Hf3Br2Cl4 (P3m1)
functional: HSE06+D3
computed direct band gap: 2.134 eV

Mo4CrMn3 (P4/mmm)
functional: mBEEF
remark: doubtful
computed bandgap energy: 0.00 eV

Hf2CoIr2NiAl2 (P-4m2)
functional: PBEsol
elastic constant C13: 176.9 GPa
elastic constant C33: 253.7 GPa
elastic constant C44: 96.75 GPa
largest local spin magnetic moment μ_spin: 1.020 μB
ν_VRH: 0.352
longitudinal sound velocity vl (polycrystalline): 4.753 km s⁻¹

Ta3Mo5 (Imm2), under biaxial strain of +2% in the (100) plane, other dimensions fixed
functional: PBEsol
electronic DOS in a window of about ±0.2 eV centered on the Fermi energy: 0.519 states/eV per atom
mean in-plane stress (negative in compression): 11.11 GPa

C6H2F4O2 (P2_1/c)
functional: HSE06+D3
computed direct band gap: 4.332 eV

UPt2Ge2 (I4/mmm)
functional: PET-OMat-S (machine-learned potential)
V/N: 18.5 Å^3/atom

Cr3IrN (Pm-3m)
functional: PBEsol
bulk modulus B0: 326 GPa

CoNi5Cu4 (P4/mmm), -2.4% axial strain in the [100] direction
functional: vdW-DF-C09
largest local spin magnetic moment μ_spin: 1.611 μB

K2SiAsP (Ima2)
functional: PBEsol
V/N: 27.9 Å^3/atom

NbCu3Al (Cmcm), -1.5% axial strain in the [001] direction
functional: PET-OMAD-S (machine-learned potential)
V/N: 13.3 Å^3/atom

BeCu2PbSe4 (Fmm2)
functional: PBEsol+D3(BJ)
computed bandgap energy: 0.00 eV

Ag2Zn3Al3 (R32)
functional: LDA
E_form: -0.04 eV per atom

MoPO5 (C2/c)
functional: MACE-MPA-0 (machine-learned potential)
V/N: 13.1 Å^3/atom
experiment: MoPO5 (Cc): volume 12.23 Å³/atom (300 K, diffraction)

TaNb4MoC3 (Cm)
functional: mBEEF
electronic DOS in a window of about ±0.2 eV centered on the Fermi energy: 0.382 states/eV per atom

BaBi2Al2O7 (R32)
functional: r2SCAN
E_form: -2.47 eV per atom

Cu4Ag2Al9 (C2/m), +1.5% axial strain in the [010] direction
functional: PBEsol
electronic DOS in a window of about ±0.4 eV centered on the Fermi energy: 0.324 states/eV per atom
strain energy: 1.243 meV/atom
uniaxial stress (tension positive): 1.444 GPa

MgPbP2 (I-42d), +0.8% axial strain in the [001] direction
functional: HSE06
average transverse strain: -0.292 %

MgTe (F-43m), at 4.5 GPa
functional: GLLB-SC
average electron effective mass: 0.37 m_0

Pb3STe2 (Immm)
functional: r2SCAN
harmonic mean of the directional hole effective masses: 0.138 m_0

MgGa2SiAs4 (Ama2)
functional: evGW0@r2SCAN
computed bandgap energy: 0.98 eV

Sr3SiN3 (R-3)
functional: HSE06
computed bandgap energy: 0.66 eV

TaMo8 (I4/mmm), (100) in-plane biaxial strain of +0.5%
functional: r2SCAN
electronic DOS in a window of about ±0.2 eV centered on the Fermi energy: 0.520 states/eV per atom
strain energy: 1.105 meV/atom
mean in-plane stress (negative in compression): 2.549 GPa

Li2MnCl4 (I-42m), FM configuration
functional: revM06
largest local spin magnetic moment μ_spin: 4.556 μB

Cu2ZnGeTe4 (Fmm2)
functional: SevenNet-l3i5 (machine-learned potential)
V/N: 28.0 Å^3/atom

Pb2CdSnTe4 (Imma), Imma order with 62% unlike pairs
functional: r2SCAN
E_form: -0.41 eV per atom

perovskite cadmium titanate (Pnma), +1.6% axial strain in the [001] direction
functional: r2SCAN
average electron effective mass: 0.88 m_0

Ir2AgZn5 (I4/mmm), +1% axial strain in the [100] direction
functional: r2SCAN
electronic DOS in a window of about ±0.2 eV centered on the Fermi energy: 0.399 states/eV per atom
strain energy: 0.837 meV/atom
uniaxial stress (tension positive): 1.518 GPa

PbSnO3 (lead metastannate) (C2/m), (001) in-plane biaxial strain of -0.75%
functional: rev-vdW-DF2
strain energy: 1.297 meV/atom
mean in-plane stress (negative in compression): -1.565 GPa

Mg2SnZnO4 (P2/m)
functional: SCAN
V/N: 11.3 Å^3/atom

Ga7P5Sb2 (R3m), (10-10) in-plane biaxial strain of +1.5%
functional: r2SCAN
V/N: 23.0 Å^3/atom

Sc2IrCoGa4 (Amm2)
functional: AM05
electronic DOS in a window of about ±0.2 eV centered on the Fermi energy: 0.690 states/eV per atom

Hf3Cu (Pm-3m)
functional: PET-OMat-S (machine-learned potential)
V/N: 19.5 Å^3/atom